LDA+U gives NiPtF₆ (space group R-3) (+1.5% biaxial strain in the (0001) plane, other dimensions held) a total magnetic moment per atom of 0.2 μB/atom. Measurements on unstrained NiPtF6 (LiSbF6 type, R-3) find a saturation moment per atom of 0.136 μB (4.2 K, magnetization vs 1/H).
PBE gives Ti₂Nb₄C₃ (space group P-3m1) a density of 6.700 g/cm³, an average nearest-neighbor distance of 2.167 angstrom, a lattice parameter a of 3.111 angstrom, a unit-cell parameter c of 14.89 angstrom and a mean bond length between the Ti site and its 3 nearest neighbours of 2.141 angstrom.
PET-OMAD-S (machine-learned potential) predicts that RhCo3Ni4Al8 (space group P4/mmm) (+2.4% uniaxial strain along [001]) has an E_strain of 1.025 meV atom⁻¹ and a uniaxial stress σ (positive in tension) of 1.305 GPa.
SevenNet-0 (machine-learned potential) predicts that Bi4PO4I (space group C2/m) (remark: without LO-TO splitting) has a highest phonon wavenumber at q = 0 (without LO–TO splitting) of 417 cm^-1.
PBEsol gives Mn₂IrCoGe₂ (space group P-6m2) (-2% biaxial strain in the (0001) plane) an electronic DOS in a window of about ±0.2 eV centered on the Fermi energy of 0.725 states/eV per atom, a spin polarisation of the electronic states near the Fermi level of -3.88 %, a largest on-site spin moment of 2.567 Bohr magnetons, an E_strain of 15.88 meV atom⁻¹ and an average in-plane normal stress (+ tensile, − compressive) of -10.40 GPa.
GFN1-xTB (tight binding) predicts that ordered Ga₀.₅Al₀.₅P (space group Cm) has a V/N of 22 Å3/atom.
GW (G0W0@PBE) predicts that B1 sodium iodide (at 2 GPa) has a computed direct band gap of 5.840 eV. In the lab, NaI (Fm-3m) at ambient pressure shows a band gap of 5.9 eV (300 K, Tl-activated scintillator).
SevenNet-0 (machine-learned potential) gives CoPdNi₂ (space group I4/mmm) a lowest zone-center optical phonon frequency (negative if imaginary) of 141.3 cm^-1.
PET-OMat-S (machine-learned potential) predicts that NiAs-type molybdenum mononitride (space group P6₃/mmc) (remark: doubtful: it includes the strain energy of another functional's geometry) has a heat of formation of -0.5 eV atom⁻¹. As measured, MoN (phase not stated) has a formation enthalpy of -70 kJ/mol.
GFN1-xTB (tight binding) gives Ga3AlP4 (space group Pmm2) (-3% uniaxial strain along [001]) a V/N of 22 Å3/atom.
rev-vdW-DF2 gives ordered GeS₀.₂₅Se₀.₅Te₀.₂₅ (space group Pm) (-1% uniaxial strain along [010]) an effective mass of electrons of 0.25 m₀.
SevenNet-0 (machine-learned potential) gives HfNbO₄ (space group P2₁/c) a heat of formation of -3.0 eV atom⁻¹.
PBEsol gives AgCuCd (space group Imma) a V/N of 16 Å3/atom.
PBE gives Fe₃Cu₃Sn₂ (space group P-6m2) a density of 8.644 g/cm³, an average nearest-neighbor distance of 2.581 angstrom, a lattice parameter a of 5.465 angstrom, a unit-cell parameter c of 4.423 angstrom and a mean bond length between the Fe site and its 12 nearest neighbours of 2.715 angstrom.
SevenNet-0+D3(BJ) (machine-learned potential) gives ordered SrHf₀.₅Ti₀.₅O₃ (space group Fm-3m) (-2.4% uniaxial strain along [001]) a V/N of 13 Å3/atom.
PET-OMat-S (machine-learned potential) gives ordered WS₀.₅Se₁.₅ (space group P3m1) (remark: doubtful: it includes the strain energy of another functional's geometry) a heat of formation of -0.6 eV atom⁻¹.
PBEsol predicts that LaSi (space group Cmcm) (on the lattice of YbSi) has a lowest zone-center optical phonon frequency (negative if imaginary) of 108.1 cm^-1.
PBE gives CuZnS₂ (space group Pmc2₁) (-2.25% uniaxial strain along [100]) a computed E_gap of 0.0 eV.
PBEsol gives NaHgAs (space group P4/nmm) (remark: without LO-TO splitting) a highest phonon wavenumber at q = 0 (without LO–TO splitting) of 176 cm^-1.
HSE06@PBE gives ordered Cs₀.₅Rb₀.₅SnBr₃ (space group P4/mmm) (+3% biaxial strain in the (100) plane) a computed direct band gap of 1.150 eV.
LDA predicts that hexagonal tantalum diboride (remark: without LO-TO splitting) has a highest phonon wavenumber at q = 0 (without LO–TO splitting) of 827 cm^-1.
BLYP gives ordered MgS₀.₅Se₀.₅ (space group P3m1) a V/N of 26 Å3/atom.
PBE gives RbAgI₂ (space group P-3m1) a computed direct band gap of 2.229 eV.
PBEsol predicts that thortveitite (scandium disilicate) (space group C2/m) (+3% biaxial strain in the (001) plane, other dimensions held) (remark: doubtful: the differences between the cells may be largely numerical noise or rounding) has a hole effective mass m_h* harmonically averaged over directions of 2.086 m₀.
r²SCAN predicts that InAlO3 (space group P63/mmc) (at 4.5 GPa) has a computed E_gap of 3.2 eV.
MACE-MPA-0 (machine-learned potential) gives hexagonal lithium antimonide a V/N of 20 Å3/atom. In experiments on it, the volume is 19.88 Å³/atom (diffraction).
PBE gives ZrHfPtSe₆ (space group R3) a hole effective mass m_h* harmonically averaged over directions of 0.316 m₀.
PBE predicts that zeta′-Ag₂Ga (-0.5% biaxial strain in the (0001) plane) has a V/N of 17 Å3/atom.
PBE gives Li₃CuO₃ (space group P4₂/mnm) (-3% biaxial strain in the (001) plane) (remark: doubtful) a computed E_gap of 1.1 eV. As measured, Li3CuO3 (phase not stated) has a band gap of 0.88 eV (298 K, n-type).
PBEsol gives ordered Mg₀.₆Cd₀.₄O (space group I4/mmm) a lattice parameter a of 3.170 angstrom, a unit-cell parameter c of 22.23 angstrom, a density of 5.616 g/cm³, an average nearest-neighbor distance of 2.160 angstrom, a minimum first-shell coordination distance d_min of Mg of 2.044 angstrom and a largest Mg–ligand distance in the first coordination shell of 2.268 angstrom.
r²SCAN predicts that LiMnTiF₆ (space group P321) has a total magnetic moment per atom of 0.4 μB/atom.
PBEsol gives NbAsP (space group Cm) (at 8 GPa) a V/N of 16 Å3/atom.